Computed values

WC run on tetragonal zirconium(IV) oxide, (100) slab, 9.1 Å film finished: calculated minimum vertical band gap = 3.051 eV [measured: ZrO2 (tetragonal, P42/nmc): smallest direct gap 5.87 eV (film, nanostructure, 5 nm layers in Al2O3 nanolaminate, Al2O3 absorption subtracted, optical transmission and reflection)]
HSE06 hybrid DFT run on GeN4Si2 (P21/m), (001) slab, 13.6 Å film finished: calculated minimum vertical band gap = 2.665 eV
GLLB-SC run on Bi2STe2 (R3m), freestanding sheet, 1 layer finished: calculated minimum vertical band gap = 2.232 eV [measured: bulk Bi2STe2 (R-3m): band gap 0.22 eV (polycrystal, from the Seebeck coefficient against temperature)]
HSE06@PBE run on alpha-gallium sesquioxide finished: calculated minimum vertical band gap = 4.167 eV [measured: smallest direct gap 5.3 eV (α (corundum))]